Computed values

A (010)-oriented surface of orthorhombic niobium pentoxide (Nb$_2$O$_5$) [Pmmn, orthorhombic] (12.9-Å-thick slab) was studied in GGA-PBE, where its ionisation energy equals 5.91 eV. Experiment gives Nb2O5 (phase not stated) an ionisation energy of 7.79 eV.
Within HSE, the (100) surface of ZrS2 [Pca21] (6.4 Å film) is found to have an ionisation energy of 4.92 eV. Measurements on ZrS2 (P-3m1) find an ionisation energy of 6.9 eV (single crystal, (001) face, photoemission threshold).
An ultrathin sheet of rhombohedral bismuth telluride (Bi$_2$Te$_3$) [R$\bar{3}$m, rhombohedral] (2 layers thick) was studied in PBE+D3, where its ionisation energy equals 5.06 eV. When Bi2Te3 (R-3m) is measured, the ionisation energy is 5.3 eV (photoemission threshold).
A (010)-oriented surface of orthorhombic gold(III) oxide (Au$_2$O$_3$) [Fdd2, orthorhombic] (6.4-Å-thick slab) was studied in BLYP, where its ionisation energy equals 6.34 eV.